Calculated properties

With HSE06, we obtain for Ba$_{3}$CrO$_{6}$ (Cmc2$_{1}$, orthorhombic) a calculated band gap of 1.85 eV. Calculations on ZnMoTeO$_{6}$ (P2$_{1}$2$_{1}$2, orthorhombic) with HSE06 yield a calculated band gap of 4.22 eV. With HSE06, we obtain for CdZn$_{2}$S$_{3}$ (Cmc2$_{1}$, orthorhombic) a calculated band gap of 2.86 eV. With r²SCANh, we obtain for brownmillerite Sr2In2O5 (Ima2) a calculated band gap of 2.21 eV. Calculations on LiTl$_{5}$O$_{8}$ (F$\bar{4}$3m, cubic) with HSE06 yield a calculated band gap of 0.42 eV. With HSE06, we obtain for Cu$_{4}$TiTe$_{4}$ (P$\bar{4}$3m, cubic) a calculated band gap of 1.67 eV. Experimentally, GaAs (zincblende, F-43m) has a band gap of 1.4 eV. With DD-RSH-CAM with spin-orbit coupling, we obtain for wurtzite GaAs (P63mc) a calculated band gap of 1.44 eV. With G0W0 with spin-orbit coupling, we obtain for Lu$_{3}$TaO$_{7}$ (C222$_{1}$, orthorhombic) a calculated band gap of 5.50 eV. With HSE06, we obtain for ZrSnO$_{4}$ (P2/c, monoclinic) a calculated band gap of 5.29 eV. With DD-RSH-CAM with spin-orbit coupling, we obtain for MgZn$_{2}$BeO$_{4}$ (I$\bar{4}$2m, tetragonal) a calculated band gap of 5.72 eV. Calculations on La2ZnO4 (Pnma) with r²SCANh yield a calculated band gap of 4.09 eV. Calculations on triclinic CaGe$_{2}$O$_{5}$ with DD-RSH-CAM with spin-orbit coupling yield a calculated band gap of 6.35 eV. Calculations on Zn5Te4Se (P3m1) with G0W0 with spin-orbit coupling yield a calculated band gap of 1.47 eV. Calculations on Sr$_{3}$Al$_{2}$P$_{4}$ (C2/c, monoclinic) with HSE06 yield a calculated band gap of 1.95 eV. Calculations on CaThNb2O8 (C2) with HSE06 yield a calculated band gap of 5.39 eV. Calculations on Sc$_{2}$CI$_{2}$ (R$\bar{3}$m, rhombohedral) (start: HSE06) with GW (G₀W₀@HSE06) yield a calculated band gap of 1.14 eV. Calculations on Ca$_{6}$SeS$_{5}$ (C2/m, monoclinic) with HSE06 yield a calculated band gap of 3.31 eV. With HSE06, we obtain for Ag$_{2}$CdGeTe$_{4}$ (I$\bar{4}$, tetragonal) a calculated band gap of 0.79 eV. With HSE06, we obtain for Hf$_{2}$ZrGeO$_{8}$ (I$\bar{4}$2m, tetragonal) a calculated band gap of 6.01 eV. Calculations on Ti$_{3}$SiO$_{8}$ (I$\bar{4}$2m, tetragonal) with DD-r²SCANH yield a calculated band gap of 4.23 eV. With HSE06, we obtain for NaInGeSe$_{4}$ (I$\bar{4}$, tetragonal) a calculated band gap of 2.68 eV. Calculations on Li5BiS4 (Immm) with HSE06 yield a calculated band gap of 2.43 eV. Experiment gives MgGeO3 (Pbca) an optical gap of 5.68 eV (polycrystal, 295 K, diffuse reflectance). Calculations on ilmenite-type MgGeO3 (R-3) with an optimally tuned hybrid with spin-orbit coupling yield a calculated band gap of 7.11 eV. With DD-r²SCANH with spin-orbit coupling, we obtain for Bi$_{2}$Si$_{3}$O$_{9}$ (P6$_{3}$/m, hexagonal) a calculated band gap of 6.12 eV. With r2SCAN, we obtain for MgCdSeS (P3m1) a calculated band gap of 1.97 eV. Calculations on Ga$_{3}$VO$_{7}$ (R3m, rhombohedral) with HSE06 yield a calculated band gap of 5.00 eV. Calculations on LaRuSi (P4/nmm, tetragonal) with r2SCAN yield a calculated band gap of 0.00 eV. As measured, AgGaO2 (R-3m) has a band gap of 2.38 eV (α, delafossite). With r²SCANh, we obtain for alpha-silver gallium oxide (R$\bar{3}$m, rhombohedral) a calculated band gap of 1.89 eV. Calculations on AlGeO$_{3}$ (C2/m, monoclinic) with HSE06 yield a calculated band gap of 5.85 eV. Measurements on Na2Ga2GeS6 (Fdd2) find a band gap of 3.29 eV (orthorhombic). Calculations on Na$_{2}$Ga$_{2}$GeS$_{6}$ (Fdd2, orthorhombic) with r2SCAN yield a calculated band gap of 3.25 eV. With HSE06, we obtain for MgZnTeSe (P3m1, trigonal) a calculated band gap of 2.54 eV. With r2SCAN, we obtain for RuAs$_{3}$O$_{7}$ (C222$_{1}$, orthorhombic) a calculated band gap of 0.00 eV.